DFT results

Formula & Symmetry & Case & Functional & Remark & Result & experiment \\
\hline
Pnma P2O5(100) on Pca21 HfO2(110) & - & - & r²SCAN+rVV10 & - & work of separation 0.519 J/m²; shortest distance across 2.27 Å; interface dipole -0.947 eV & - \\
SrTl(111) (Pm-3m) covered by MoO2(010) (P2_1/c) & - & - & r²SCAN+rVV10 & - & work of separation 2.08 J/m²; shortest distance across 2.26 Å; contact potential 3.51 eV & - \\
Zr3SiO8 & I-42m & - & DFT (r2SCAN) & the crystal is unstable & energy given off on taking up solid Al 1.52 eV per Al atom & - \\
Gd2O3(110) (Ia-3)/Cu3TaTe4(110) (P-43m) junction & - & - & r²SCAN+rVV10 with HSE06 band edges & 4f levels left out & valence offset (film less substrate) -1.93 eV; conduction offset (film less substrate) 1.83 eV & - \\
SrMgAg2 & P6_3/mmc, hexagonal & - & MS2 & - & volume 25.7 Å³/atom & - \\
KTbS2(10-14) (R-3m)/SrTiO3(110) (Pm-3m) junction & - & - & r²SCAN+rVV10 with HSE06 band edges & 4f levels left out & valence offset (film less substrate) 1.96 eV; conduction offset (film less substrate) 1.77 eV & - \\
D019 Mn3Ge & - & (0001) surface & DFT (r2SCAN) & - & surface energy 1.26 J/m2 & - \\
LaGaO3/LaAl0.75Y0.25O3 on LaAl0.75Y0.25O3(001) & - & - & a dielectric-dependent hybrid + SOC & - & hole barrier from the first layer into the second -0.0491 eV; calculated first layer's gap 5.78 eV; calculated second layer's gap 6.39 eV & - \\
interface between Mo3La and a-SiO2 & - & - & r²SCAN with HSE06 band edges & a learned potential made the glass; doubtful & hole barrier 5.97 eV & - \\
Ir2P(100) (Fm-3m) covered by Ir(100) (Fm-3m) & - & - & r²SCAN+rVV10 & - & work of separation 6.81 J/m²; shortest distance across 2.72 Å; contact potential 0.560 eV & - \\
Pnnm RuP2(010) on Cmcm Ta3N5(001) & - & - & r²SCAN+rVV10 & - & work of separation 1.80 J/m²; shortest distance across 1.67 Å; interface dipole 1.80 eV & - \\
Sr2B2O5(001) (P2_1/c) covered by SnO(001) (P4/nmm) & - & - & r²SCAN+rVV10 & - & work of separation 0.290 J/m²; shortest distance across 3.34 Å; interface dipole 0.539 eV & - \\
P63mc ZnO(10-10) on P42/mnm SnO2(110) & - & - & r²SCAN+rVV10 with HSE06 band edges & - & valence offset (film less substrate) 0.748 eV; conduction offset (film less substrate) 0.417 eV & the interface of ZnO with SnO2: valence band offset 0 eV (in size) \\
NiSb on amorphous HfO2 & - & - & DFT (r2SCAN) & a learned potential made the glass; this method failed a lab check: effective work function on HfO₂ & effective work function 4.81 eV & - \\
Zr3GeO8(001) (I-42m)/C(100) (Fd-3m) junction & - & - & r²SCAN+rVV10 with HSE06 band edges & - & valence offset (film less substrate) -2.88 eV; conduction offset (film less substrate) -2.47 eV & - \\
Sc2O3 & R-3c, rhombohedral & - & DFT (r2SCAN) & - & bulk modulus 189 GPa & Sc2O3 (Ia-3): bulk modulus 189 GPa (powder, equation of state) \\